Calculated properties

According to r2SCAN+D4, CuGaAlF7 in Cc has a volume of 12.0 Å³ per atom.

At the DFT-r2SCAN level, SrAl2O(BO3)2 in P312 shows a volume of 13.9 Å³ per atom. As measured, SrAl2O(BO3)2 (R32) has a volume of 13.84 Å³/atom (diffraction).

At the DFT-HSE06 level, Pb2Te7O16 in C2 shows a volume of 19.2 Å³ per atom.

According to r2SCAN+U, Bi3Ni2TaO9 in P3c1 has a volume of 12.9 Å³ per atom.

At the DFT-HSE06 level, Ba2LaTaO6 in P2_1/c shows a volume of 16.1 Å³ per atom.

According to DFT-r2SCAN, Y3IrO6 in R-3 has a volume of 13.5 Å³ per atom.

According to DFT-r2SCAN, NaCl-type ThSb has a volume of 32.4 Å³ per atom. As measured, it has a volume of 31.52 Å³/atom (diffraction).

At the r2SCAN+rVV10 level, CsRbCd3Te4 in Ima2 shows a volume of 37.1 Å³ per atom.

At the DFT-r2SCAN level, TiAl3 in I4/mmm shows a volume of 15.6 Å³ per atom.

At the r2SCAN+U+rVV10 level, 3R-CuInO2 shows a volume of 13.6 Å³ per atom. When CuInO2 (R-3m) is measured, the volume is 13.60 Å³/atom (diffraction).

At the r2SCAN0 level, La2Si3O9 in P6_3/m shows a volume of 14.4 Å³ per atom.

At the optB86b-vdW level, NaSn2As2 in R-3m shows a volume of 25.9 Å³ per atom. Measurements on it find a volume of 25.55 Å³/atom (diffraction).

According to DFT-r2SCAN, Al5O3(PO4)3 in C2 has a volume of 12.8 Å³ per atom.

At the DFT-r2SCAN level, Ir3Ga4Ge3 in Im-3m shows a volume of 16.7 Å³ per atom.

At the DFT-r2SCAN level, Ta2VRe2 in Cmcm shows a volume of 15.6 Å³ per atom.

According to DFT-r2SCAN, In2GaAlSe4 in P3m1 has a volume of 28.1 Å³ per atom.

According to r2SCAN+rVV10, InHf4S7 in R-3m has a volume of 21.7 Å³ per atom.

At the DFT-r2SCAN level, BeP2 in C2/c shows a volume of 15.8 Å³ per atom.

According to DFT-r2SCAN, Sc3Mg2AlB12 in P6/mmm has a volume of 9.6 Å³ per atom.

At the r2SCAN+U level, WMoO6 in P4/nmm shows a volume of 14.1 Å³ per atom.

According to r2SCAN+rVV10, Ca7Ge4Cl28 in P-1 has a volume of 29.6 Å³ per atom.

At the DFT-r2SCAN level, Co4InGe3 in R3 shows a volume of 13.2 Å³ per atom.

At the DFT-r2SCAN level, CaYSe2 in P4/mmm shows a volume of 24.7 Å³ per atom.

According to DFT-r2SCAN, Zn4PdO5 in P4_2/mmc has a volume of 12.0 Å³ per atom.